First-principles data

VCd3 in Pm-3m, No. 221 by MACE-MPA-0 (machine-learned potential) => Hill shear modulus 24.15 GPa, isotropic Young's modulus in the Voigt–Reuss–Hill (VRH) scheme 64.11 GPa, elastic constant C11 80.89 GPa, elastic constant C12 52.50 GPa, elastic constant C44 34.46 GPa, Poisson's ratio (Hill) 0.328
Y2HfTaZn12 in P-6m2 by rSCAN => average DOS within approximately ±0.4 eV of the Fermi level 0.393 states/eV per atom
C10H4N4S4 in P21/c, at 2 GPa by HSE06+D3 => calculated band gap 2.32 eV; vs measured: C10H4N4S4 (P21/c) at ambient pressure: optical gap 2.61 eV (powder, diffuse reflectance)
MgSc2Fe in P4/mmm, No. 123, under biaxial strain of -2% in the (001) plane by r2SCAN meta-GGA => calculated band gap 0.00 eV
Sr2ZrRuO6 in Fm-3m, No. 225 by LDA+U => average DOS within approximately ±0.2 eV of the Fermi level 0.424 states/eV per atom, spin polarization near the Fermi level -19.35 %, maximum local spin moment 1.090 Bohr magnetons
SnPdTe3Se in P3m1, No. 156, under biaxial strain of +1.5% in the (0001) plane by DFT (PBEsol) => volume 25.7 Å³ per atom
WMg6 in Fm-3m, No. 225 by DFT (PBEsol) => Poisson's ratio (Hill) 0.291, longitudinal sound velocity vl (polycrystalline) 5.048 km s⁻¹, S-wave velocity of the polycrystalline material 2.741 km s⁻¹, Debye temperature from elastic wave velocities 327.1 K
pyrochlore scandium disilicate in Fd-3m, No. 227 by SCAN => directional harmonic mean hole mass ⟨1/mh*⟩⁻¹ 1.409 m_e
Hg2Mn2SeTe3 in P3m1, on the lattice of Hg2Zn2SeTe3 by DFT (PBEsol) => average DOS within approximately ±0.2 eV of the Fermi level 0.318 states/eV per atom, spin polarization near the Fermi level -62.60 %, maximum local spin moment 4.215 Bohr magnetons
Mg3Y4Co2 in P2/m, No. 10 by HSE06 hybrid DFT (remark: doubtful: it includes the strain energy of another functional's geometry) => ΔEf -0.04 eV/atom
PbHgSSe in P3m1, No. 156 by DFT (PBEsol) => effective mass of electrons 0.22 m_e
PtNi9 in P-6m2, No. 187, ferromagnetic configuration by DFT (PBEsol) => average DOS within approximately ±0.2 eV of the Fermi level 2.024 states/eV per atom, spin polarization near the Fermi level -82.47 %, maximum local spin moment 0.691 Bohr magnetons